{"compound": "LiCd2InTe4", "space_group": "I-42m", "method": "DD-r²SCANH", "calculated energy gap [eV]": 2.26}
{"compound": "PtGeNiSi3", "space_group": "Pm, no. 6", "system": "at the lattice parameters of PtPdNiSi3", "method": "r²SCAN+rVV10", "calculated energy gap [eV]": 0.00}
{"compound": "SrInCuS2Se", "space_group": "Cmcm", "method": "HSE06", "calculated energy gap [eV]": 1.25}
{"compound": "RhCaO6Br", "space_group": "P312, no. 149", "system": "at the lattice parameters of SrRhO6Br", "method": "revM11", "calculated energy gap [eV]": 7.18}
{"compound": "Lu2SnTe (lutetium tin telluride)", "space_group": "I-42d, no. 122", "system": "at the lattice parameters of In2SnTe", "method": "HSE06", "calculated energy gap [eV]": 0.67}
{"compound": "AmO2 (americium oxide)", "space_group": "I4_1/amd, no. 141", "method": "HSE06", "remark": "doubtful", "calculated energy gap [eV]": 0.45}
{"compound": "Ta2Si3", "space_group": "C2/m", "system": "on the lattice of Ta2Al3", "method": "PBEsol", "calculated energy gap [eV]": 0.00}
{"compound": "C4H4O2", "space_group": "P2_1, no. 4", "method": "DD-r²SCANH", "calculated energy gap [eV]": 7.27}
{"compound": "SnGe2S4Te2", "space_group": "Cm, no. 8", "system": "at the lattice parameters of Ti2SnS4Te2", "method": "HSE06", "calculated energy gap [eV]": 0.00}
{"compound": "AuC2N3", "space_group": "Cmcm, no. 63", "method": "HSE06", "calculated energy gap [eV]": 3.42}
{"compound": "intermetallic Mg2Ir2Ga3", "space_group": "C2/m, no. 12", "system": "biaxially strained by +2.4% in the (001) plane", "method": "mBEEF", "calculated energy gap [eV]": 0.00}
{"compound": "C18H10O4", "space_group": "P-1, no. 2", "method": "r²SCAN+D3(BJ)-ATM", "calculated energy gap [eV]": 1.53}
{"compound": "Te3MoO12", "space_group": "Pmmm, no. 47", "method": "r2SCAN", "calculated energy gap [eV]": 0.00}
{"compound": "Sn2GeSSe5", "space_group": "P3m1", "method": "LDA", "calculated energy gap [eV]": 0.00}
{"compound": "InSiS3", "space_group": "P-31m", "system": "+2% uniaxial strain along [1-100]", "method": "DD-r²SCANH", "calculated energy gap [eV]": 2.54}
{"compound": "Mg2Ga2S5 (magnesium gallium sulfide)", "space_group": "P-3m1, no. 164", "system": "biaxially strained by +1% in the (0001) plane", "method": "HSE06+D3", "calculated energy gap [eV]": 2.33}
{"compound": "ilmenite-type ZnSnO3", "space_group": "R-3", "system": "-0.5% uniaxial strain along [0001]", "method": "GLLB-SC", "calculated energy gap [eV]": 3.44, "measured": "unstrained ZnSnO3 (R-3): band gap 3.7 eV (powder, optical absorption)"}
{"compound": "Ag2SnBiTe4 (silver tin bismuth telluride)", "space_group": "Cmmm, no. 65", "method": "r2SCAN", "calculated energy gap [eV]": 0.00}
{"compound": "CaV2O5 (calcium vanadium oxide)", "space_group": "Pmmn, no. 59", "method": "HSE06", "remark": "not the ground state", "calculated energy gap [eV]": 3.07}
{"compound": "intermetallic CaCd", "space_group": "Pnma, no. 62", "system": "at the lattice parameters of CaZn", "method": "PBEsol", "calculated energy gap [eV]": 0.00}
{"compound": "PbSb2O6", "space_group": "Pmma, no. 51", "method": "M08-SO", "calculated energy gap [eV]": 6.43, "measured": "PbSb2O6 (P-31m): band gap 3.54 eV (powder, UV-vis diffuse reflectance)"}
{"compound": "Hf2ZrCo", "space_group": "Cmc21", "method": "r2SCAN", "calculated energy gap [eV]": 0.00}
{"compound": "MgTcF6 (magnesium technetium fluoride)", "space_group": "R-3, no. 148", "system": "at p = 20 GPa", "method": "r2SCAN", "calculated energy gap [eV]": 0.00}
{"compound": "SrZrF6 (strontium zirconium fluoride)", "space_group": "Fm-3m, no. 225", "method": "HSE06", "calculated energy gap [eV]": 9.32}
{"compound": "intermetallic Ir7Pt", "space_group": "Fmm2, no. 42", "system": "under uniaxial strain of -1.5% in the [001] direction", "method": "r2SCAN", "calculated energy gap [eV]": 0.00}
{"compound": "MnCoO2F2", "space_group": "Cmmm, no. 65", "method": "r²SCAN+rVV10", "remark": "not the ground state", "calculated energy gap [eV]": 0.00}
{"compound": "MgCu2TiO4", "space_group": "I-4", "method": "HSEsol", "calculated energy gap [eV]": 1.88}
{"compound": "rhombohedral S", "space_group": "R-3", "system": "+1.5% biaxial strain in the (0001) plane", "method": "HSE06+D3", "calculated energy gap [eV]": 3.37, "measured": "unstrained S (native sulfur, Fddd): band gap 2.6 eV (approximate)"}
{"compound": "MgHf2B6 (magnesium hafnium boride)", "space_group": "P6/mmm, no. 191", "method": "GAM", "calculated energy gap [eV]": 0.00}
{"compound": "C2H8MgN2O4S2", "space_group": "P2_1/c, no. 14", "system": "at p = 2 GPa", "method": "r²SCAN+D3(BJ)", "calculated energy gap [eV]": 4.64}
{"compound": "c-BN", "method": "r2SCAN", "calculated energy gap [eV]": 4.98, "measured": "band gap 6.4 eV (cubic)"}
{"compound": "HgLi2SiS2Se2", "space_group": "Ama2, no. 40", "method": "HSE06", "calculated energy gap [eV]": 2.32}